DFT results

| Compound | Space group | Case | Functional | Remark | Calculated minimum vertical band gap [eV] | lab value |
|---|---|---|---|---|---|---|
| GaAlSb2 | R3m | (11-20) surface, 4.4 Å film | HSE06@PBE | - | 1.918 | - |
| GeSe2(010) | Fdd2 | 16.1 Å film | GGA-PBE | - | 1.050 | bulk GeSe2 (P21/c): band gap 2.74 eV (at an unstated temperature) |
| 3R-MoS2 | R3m | two-dimensional structure, 2 layers | r²SCAN | - | 1.815 | - |
| B2AsSb | P3m1 | (11-20) surface, 5.3 Å film | HSEsol | doubtful: the step to a band edge, which was taken from another method's bands, may not hold here | 0.959 | - |
| beta-Na3SbS4(001) | - | 10.7 Å film | HSE06@PBE | - | 3.172 | - |
| InAlPAs | R3m | - | PBEsol+D3 | - | 0.714 | - |
| Ga3PAs2 | Imm2 | - | PBE0@PBE | - | 2.030 | - |
| clausthalite (PbSe) | - | (001) surface, 12.5 Å film | HSE | - | 1.566 | bulk PbSe (rocksalt, Fm-3m): smallest direct gap 0.29 eV (300 K) |
| rutile SnO2 | P42/mnm | (001) surface, 6.4 Å film | revPBE+D3(BJ) | - | 0.677 | SnO2 (P42/mnm): band gap 3.5 eV (n-type electrode) |
| CdZnTe2(11-20) | R3m | 8.9 Å film | HSE06@PBE | - | 2.362 | - |
| PtAsF | P3m1 | sheet, 1 layer | r2SCAN+rVV10 | - | 2.324 | - |
| In4Ga2Se5S | Cm | two-dimensional structure, 2 layers | PBE+D3(BJ) | - | 1.268 | - |